{"compound": "ErCo3B2", "space_group": "P6/mmm", "method": "r2SCAN meta-GGA", "mean atomic volume [Å3/atom]": 10.5, "experimental value": "volume 10.94 Å³/atom (diffraction)"}
{"compound": "orthorhombic BaHgCd2ZnTe5", "space_group": "P212121", "method": "r2SCAN+rVV10", "mean atomic volume [Å3/atom]": 33.7}